Simulation summary

the zirconium cobalt silicide Zr<sub>2</sub>CoSi<sub>2</sub> in #71 was studied in DFT (PBEsol), where its enthalpy of formation equals -0.95 eV/atom.

LuSiO in #166 was studied in mBJ, where its reciprocal of the direction-averaged inverse hole effective mass equals 0.989 m_e and its median optical transition energy equals 4.831 eV.

intermetallic PtNi<sub>4</sub> in #87 (+2.4% biaxial strain in the (001) plane) was studied in MACE-MPA-0 (machine-learned potential), where its ΔE vs. the undeformed cell equals 8.967 meV atom⁻¹ and its average of the two in-plane principal stresses (tension taken as positive) equals 4.670 GPa.

the manganese copper sulfide MnCu<sub>4</sub>S<sub>5</sub> in #82 (+1% biaxial strain in the (001) plane) was studied in BEEF-vdW (remark: doubtful: the smearing may have much effect on the result), where its total magnetic moment per atom equals 0.11 μ_B/atom.

Pb2SO in Pmma was studied in SCAN, where its electronic density of states near the Fermi level (within about 0.2 eV) equals 0.030 states/eV per atom.

the magnesium cadmium zinc telluride Mg<sub>3</sub>Cd<sub>2</sub>ZnTe<sub>6</sub> in #156 was studied in DFT (PBEsol), where its elastic Debye temperature θ<sub>D</sub> equals 173.2 K.

the silver lithium titanium sulfide Ag<sub>2</sub>Li<sub>2</sub>TiS<sub>4</sub> in #121 was studied in HSE06 hybrid DFT, where its V/N equals 21.3 Å³/atom.

Within DFT (PBEsol), the magnesium mercury sulfide MgHg<sub>2</sub>S<sub>3</sub> in #9 is found to have an average electron effective mass of 0.09 m_e.

the uranium molybdenum carbide UMo<sub>4</sub>C<sub>4</sub> in #87 was studied in r2SCAN meta-GGA, where its elastic constant C<sub>33</sub> equals 402.9 GPa, its elastic constant C<sub>44</sub> equals 135.8 GPa, its Poisson's ratio (Voigt–Reuss–Hill average) equals 0.291, its polycrystalline longitudinal elastic wave velocity v<sub>l</sub> equals 6.113 km s⁻¹, its transverse acoustic velocity v<sub>T</sub> in polycrystalline form equals 3.317 km s⁻¹ and its elastic Debye temperature θ<sub>D</sub> equals 479.6 K.

lead ferrotantalate (Pb<sub>2</sub>FeTaO<sub>6</sub>) in #123 (-3.6% biaxial strain in the (110) plane) was studied in MS2 (remark: not the ground state; doubtful: the run may have ended in a false, metastable or unconverged electronic or spin state), where its electronic density of states near the Fermi level (within about 0.2 eV) equals 0.229 states/eV per atom, its spin polarisation near the Fermi level equals -99.96 %, its maximum spin magnetic moment on a single atom equals 0.825 μ_B, its ΔE vs. the undeformed cell equals 43.47 meV atom⁻¹ and its average of the two in-plane principal stresses (tension taken as positive) equals -14.20 GPa. As measured, unstrained Pb2FeTaO6 (alloy, R3m) has an ordered moment of 3.08 μB (for Fe, 10 K, neutron powder diffraction).

Within DFT (PBEsol), the tantalum arsenide Ta<sub>3</sub>As<sub>2</sub> in #83 is found to have an enthalpy of formation of -0.45 eV/atom.

Bi<sub>6</sub>O<sub>8</sub>Se in #148 was studied in r2SCAN meta-GGA (remark: doubtful), where its reciprocal of the direction-averaged inverse hole effective mass equals 1.783 m_e.

zircon-type lutetium(III) phosphate in #141 was studied in DFT (PBEsol), where its median optical transition energy equals 11.02 eV.

Within SevenNet-0+D3(BJ) (machine-learned potential), the barium calcium oxide Ba<sub>2</sub>CaO<sub>3</sub> in #164 is found to have a VRH shear modulus G of 35.55 GPa, a Young's modulus (Voigt–Reuss–Hill average) of 91.67 GPa, an elastic constant C<sub>11</sub> of 111.9 GPa, an elastic constant C<sub>12</sub> of 52.20 GPa, an elastic constant C<sub>13</sub> of 48.19 GPa and an elastic constant C<sub>33</sub> of 132.7 GPa.

Within r2SCAN meta-GGA, A15 trivanadium silicide (+2.25% shear strain between [110] and [001]) is found to have an avg. NN distance r<sub>NN</sub> of 2.409 Å, a minimum first-shell coordination distance d<sub>min</sub> of Si of 2.617 Å and a maximum distance from Si to its first-shell neighbors of 2.620 Å.

Within TASK, CaTiSeO6 in P312 is found to have a reciprocal of the direction-averaged inverse hole effective mass of 5.277 m_e.